| Formula | Symmetry | Case | experimental value | Functional | Remark | Result |
|---|---|---|---|---|---|---|
| trigonal Se | P3221 | S substituting for Se, 1 in 27 | - | r2SCAN meta-GGA | doubtful: it includes the strain energy of another functional's geometry | substitutional energy 0.1 eV |
| Au10SbAs | R32 | - | - | GGA-PBEsol | - | volume 18 Å3/atom |
| trigonal MgCd₂ZnO₄ | P3m1 | Cu on the Cd site (site 1 of 2), site fraction 1/8 | - | GGA-PBE | doubtful: the moment doesn't fit the electron count, so bands are partly filled on this k-mesh | theoretical HOMO-LUMO gap 0.000 eV |
| monoclinic Ga₃Al₃As₂Sb₄ | Cm | Sn on the Sb site (site 4 of 4), 12.5% Sn doping | - | GGA-PBEsol | - | lattice parameter a 22.15 Å; lattice parameter b 4.205 Å; lattice constant c 7.354 Å; average distance from the impurity site to the 4 nearest atoms 2.602 Å; volume change per atom 0.011 % |
| orthorhombic Cd₄SeS₂Te | Pmm2 | - | - | DFT-LDA | - | highest Γ-point phonon frequency of the simulation cell 284.7 cm-1; mixing energy relative to Cd₄Se₃Te and Cd₄S₃Te in the Pmm2 structure 5.369 meV/atom |
| rhombohedral ordered In₀.₅Al₀.₅Sb(112̄0) surface | R3m | film 4.5 angstroms in thickness | - | GGA-PBEsol | - | E_vac − E_VBM 5.0 eV |
| B3 AlAs(110) surface | - | film 4.1 angstroms in thickness | bulk AlAs (F-43m): band gap = 2.16 eV | HSE06@PBE | - | theoretical bandgap energy 2.7 eV |
| KO₄Cl | - | film with its surfaces parallel to the (001) planes, approx. thickness 7 Å, S instead of the outermost O | - | HSE06@PBE | - | theoretical bandgap energy 3.6 eV |